r2SCAN run on cubic Mn2Al3 in P4132, No. 213 finished: net moment = 0.0 μB per atom
r2SCAN+rVV10 run on (01-11) trigonal Se surface finished: surface energy = 0.3 J/m² [experimental value: Se (P3121): mean surface energy = 0.291 J/m² (sessile drop)]
r2SCAN run on monoclinic K4Na2TeO6 in P21/c, No. 14 finished: volume = 15 Å³ per atom [experimental value: volume = 15.38 Å³/atom (diffraction)]
HSE06 run on Zn3(AsO4)2·4H2O in P-1 finished: theoretical least direct gap = 5.27 eV